First-principles data

LaIrSi<sub>3</sub> (space group I4mm) was studied in PBE, where its average volume per atom equals 18.3 Å³ per atom. In the lab, LaIrSi3 (I4mm) shows a volume of 18.04 Å³/atom (diffraction). Within TPSS, ScInN<sub>2</sub> (space group R-3m) is found to have an average volume per atom of 12.2 Å³ per atom.